Computed values

FeCo2Pt5Ni2 (110) (P4/mmm), 7.6 Å film | HSE06 (remark: doubtful: the cells may be in different spin or electronic states, so their differences needn't come from the stated change) | mean density of states in a window of roughly ±0.2 eV centred on EF 0.344 states/eV per atom | spin polarisation in the vicinity of the Fermi level -33.07 % | largest single-site spin moment (m_max) 3.529 μB
La2Zn2In3 (P2_1/m), neutral La vacancy defect (12-fold site), 28-atom cell, from the pure elements | HSE06 (remark: doubtful: it includes the strain energy of another functional's geometry) | defect formation enthalpy ΔHf 3.84 eV
orthorhombic V2O5 (Pmmn), Sb dopant on a vanadium site, 1 in 8 | optB88-vdW (remark: doubtful: it includes the strain energy of another functional's geometry) | substitutional energy 4.76 eV
Pt3Ag5 (P4/mmm) | PBEsol | E_f 0.01 eV/atom
PdNiIn2Bi (11-20) (P3m1), 6.7 Å film | HSE06 | mean density of states in a window of roughly ±0.2 eV centred on EF 0.393 states/eV per atom
Hf2FePdCu2Al2 (Pmm2), neutral Al vacancy defect, 32-atom cell | r²SCAN | average outward displacement of the defect's nearest neighbors -0.005 Å | largest host-atom relaxation distance 0.085 Å
BaIrSnGe (P4/nmm), (100) surface, 10.5 Å film | r²SCAN | mean distance to the closest neighbouring atom 2.755 Å | film thickness (nucleus to nucleus) 9.781 Å | shortest interatomic contact 2.394 Å
Nb2Cr3Si (P63/mmc), Al substituting for Si, 1 in 6 | r²SCAN | mean density of states in a window of roughly ±0.4 eV centred on EF 0.531 states/eV per atom
RbCoBiCl6 (11-20) (P312), 10.0 Å film | r2SCAN+rVV10 | E_vac − E_CBM 4.88 eV
Sn3O4 (P2_1/c), Au dopant on a Sn site (3-fold site), 1 in 12 | HSE06 (remark: doubtful) | calculated largest gap near EF 0.456 eV; vs lab value: Sn3O4 (P21/c): band gap 2.46 eV (powder, nanostructure, UV-vis diffuse reflectance)
Au2In2BiSb (P-4m2) | r2SCAN+rVV10 | mean density of states in a window of roughly ±0.4 eV centred on EF 0.372 states/eV per atom
Ag8Ga (I4/mmm) | r2SCAN+SOC | mean density of states in a window of roughly ±0.2 eV centred on EF 0.260 states/eV per atom